Calculated properties

| crystal | space group | system | experiment | functional | volume [Å³ per atom] |
|---|---|---|---|---|---|
| NiSi2 (nickel silicide) | Fm-3m | -2.25% [001] uniaxial strain | unstrained NiSi2 (Fm-3m): volume 13.17 Å³/atom (diffraction) | vdW-DF | 14.2 |